DFT results

RhMn$_3$Te$_8$ in R$\bar{3}$m
functional: HSE
calculated electronic band gap: 0.00 eV

cadmium iodide in C2/m
functional: HSEsol
calculated electronic band gap: 3.19 eV
experimental value: CdI2 (phase not stated): band gap = 3.1 eV (bulk)

Fe$_3$As in P6$_3$/mmc
functional: HSE03
calculated electronic band gap: 0.00 eV

uranium antimonide(110) surface in Fm$\bar{3}$m, 8.6 Å film
functional: rMS-RPBEl
calculated electronic band gap: 0.00 eV
experimental value: bulk USb (NaCl type, Fm-3m): band gap = 0 eV (metallic, no gap)

ScZrTe in P4/nmm
functional: r²SCAN
calculated electronic band gap: 0.00 eV

potassium chromium disulfide(11$\bar{2}$0) surface in P$\bar{3}$m1, 3.6 Å film
functional: r²SCAN
calculated electronic band gap: 0.00 eV

TaMo$_7$ in R$\bar{3}$m
functional: HSE
calculated electronic band gap: 0.00 eV

Cu2SnCl6 in R-3, sheet, 1 layer
functional: HSE06+D3
calculated electronic band gap: 2.45 eV

Mg$_2$PdGa$_3$(10$\bar{1}$0) surface in P6$_3$/mmc, 4.5 Å film
functional: HSE
calculated electronic band gap: 0.00 eV

In$_2$AlGaSe$_4$ in P1
functional: GGA-PBEsol
calculated electronic band gap: 0.30 eV

Cu$_3$BiS$_4$ in Pmn2$_1$
functional: BEEF-vdW
calculated electronic band gap: 0.00 eV

SnGeS$_3$ in P2$_1$/c
functional: sX-LDA
calculated electronic band gap: 1.80 eV
experimental value: band gap = 2.23 eV

Ba$_2$NiF$_6$, film with its surfaces parallel to the (0001) planes, about 9 Å thick (on the ordered crystal's own axes), with Sr for the outermost Ba
functional: PBEsol+DMFT
calculated electronic band gap: 7.50 eV

TiTa$_6$Nb$_2$(11$\bar{2}$0) surface in P$\bar{3}$m1, 6.9 Å film
functional: GGA-PBEsol
calculated electronic band gap: 0.00 eV

Zr$_5$Zn(110) surface in P4/mmm, 4.5 Å film
functional: HSEsol
calculated electronic band gap: 0.00 eV

Na$_2$LiCoH$_6$, film with its surfaces parallel to the (110) planes, about 7 Å thick
functional: N12-SX
calculated electronic band gap: 4.08 eV

YRuO4 in P21/c, (001) surface, 3.6 Å film
functional: HISS+SOC
calculated electronic band gap: 0.00 eV

Cu2CdGeTe4 in C2
functional: SCAN0
calculated electronic band gap: 1.07 eV

barium hexafluorotitanate(11$\bar{2}$0) surface in R$\bar{3}$m, 3.7 Å film
functional: HSE
calculated electronic band gap: 7.10 eV

InAlN2 in Pna21
functional: r²SCAN
calculated electronic band gap: 2.07 eV
experimental value: Al0.5In0.5N (alloy, wurtzite, P63mc): optical gap = 2.56 eV (film, sputtered on sapphire, degenerate n-type 10^20-10^21 cm-3, Burstein-Moss shifted)

PtTe5, (100) film, about 10 Å thick, with Se for the outermost Te
functional: HSE12s+SOC
calculated electronic band gap: 0.00 eV

Ag$_5$Se$_2$S(100) surface in Imm2, 10.9 Å film
functional: HSE
calculated electronic band gap: 0.00 eV

MgYPd in Pnma, (001) surface, 4.3 Å film
functional: HSE
calculated electronic band gap: 0.00 eV

AsSeCl in P3m1, 2D sheet, 3 layers
functional: r2SCAN+D3(BJ)
calculated electronic band gap: 0.00 eV